According to DFT-r2SCAN, Re1 S24 Sc23 Se24 (P1) has an energy of formation of -1.6 eV per atom. According to r2SCAN+rVV10, Sc5 Se6 (C2/m) has an elongation of the equilibrium shape of 1, a flatness of the equilibrium shape of 1.01, a share of the equilibrium shape on its main form of face of 65 %, a mean surface energy of the equilibrium shape of 0.664 J/m², a formation energy of a 5 nm particle of -1.832 eV per atom and a sphericity of the equilibrium shape of 0.82. At the r2SCAN+rVV10 level, the beta-NaFeO2-type zinc germanium dinitride (0 1 0) surface shows a semilocal electron affinity of 4.03 eV and a semilocal ionisation energy of 6.33 eV. At the the study of a defect (r2SCAN, against HSE06's band edges) level, a W atom occupying a Sb lattice site (WSb) in Ag3 S4 Sb1 (Pmn21) shows a defect's formation energy in mid-gap, under the growth that favours it of 0.57 eV. According to DFT-r2SCAN, Zn2Ge2SbP3 (C2) has a volume of 22 Å³ per atom. According to DFT-r2SCAN, Ga1 Ho2 Rh3 (R-3m) has an energy of formation of -1.0 eV per atom. At the DFT-r2SCAN level, A15 Cr3Ge shows a bulk modulus of 72 GPa. According to the RPA on parting layers (on PBEsol's orbitals, with r2SCAN+rVV10's spacing and relaxation), TlAsO3 (R-3) has an exfoliation energy by the RPA of 6.5 meV/Å². According to r2SCAN+rVV10, Ra11 Sb10 (Immm) has a shear modulus of 17 GPa and a Young's modulus of 43 GPa. According to r2SCAN+rVV10, Al1 Nd3 Se6 (Cmc21) has a volume of 28 Å³ per atom. At the DFT-r2SCAN level, Lu2RuSn2 (Pbam) shows a shear modulus of 50 GPa and a Young's modulus of 128 GPa. According to r2SCAN+rVV10, K2Te3 (dipotassium tritelluride) (Pnma) has a calculated band gap of 0.8 eV. According to GW (G0W0@r2SCAN), zinc-blende ZnSe (F-43m) (start: r²SCAN) has a calculated band gap of 2.8 eV. In experiments on it, the band gap is 2.58 eV (298 K). At the DFT-r2SCAN level, Ca1 Cu2 Sn2 (C2/m) shows a net moment of 0.0 μB per atom. At the DFT-r2SCAN level, the (331) surface of Sc6Pd7Al16 (Fm-3m) shows a surface energy of 1.5 J/m². According to DFT-HSE06, Cu1 Gd1 S2 (P21/c) has a calculated least direct gap of 2.18 eV. At the DFT-r2SCAN level, Ho1 O9 Ta3 (P21/m) shows a volume of 12 Å³ per atom. According to r2SCAN+rVV10, the F6 Tl1 U1 (3 1 1) surface (Fm-3m) (remark: perhaps lowered by a distortion) has a surface energy of 0.2 J/m². According to r2SCAN+rVV10, Hg1 S2 Se1 Zn2 (Cmc21) has an energy of formation of -0.7 eV per atom. According to RPBE, Al3 Zr2 (Fdd2) has an adsorption energy of H less that of OH by RPBE of 1.07 eV. According to DFT-r2SCAN, double perovskite La2MgRhO6 has a volume of 12 Å³ per atom. Experimentally, it has a volume of 12.37 Å³/atom (diffraction). At the DFT-r2SCAN level, Bi2 Mg1 O5 (Pbca) shows a volume of 14 Å³ per atom. At the HSEsol level, Cl5 Tl3 Zn1 (I4/mcm) shows a calculated band gap of 4.0 eV. At the the study of a defect (r2SCAN, against HSE06's band edges, with one trapped carrier's self-interaction removed) level, the Al interstitial (Al_i) in Mg2 O8 Ti3 (P63mc) shows a defect's formation energy in mid-gap, under the growth that favours it of -3.83 eV and an interstitial's formation energy in mid-gap, from its element of -6.35 eV. According to r2SCAN+rVV10, Mn1 Pa1 Si2 (Cmcm) has an energy of formation of -0.5 eV per atom. At the DFT-r2SCAN level, Ca1 O4 Tm2 (Cmcm) shows a volume of 13 Å³ per atom. According to r2SCANh, Al4 Ga11 In1 P16 (I-42m) has a calculated band gap of 2.3 eV. According to DFT-r2SCAN, the Al2 S6 Zn3 (10-10) surface (R3) has a surface energy of 0.7 J/m². At the DFT-r2SCAN level, Ge1 O16 Zr7 (P1) shows an energy of formation of -3.5 eV per atom. According to DFT-r2SCAN, the Nb2 Pd1 Ta2 (1 1 0) surface (I4/mmm) has a work function of 4.4 eV. According to DFT-r2SCAN, Nd1 Ni2 Sb2 (P4/nmm) has an energy of formation of -0.7 eV per atom. According to DFT-r2SCAN, Ag2BeGeS4 (I-4) has an energy of formation of -0.5 eV per atom.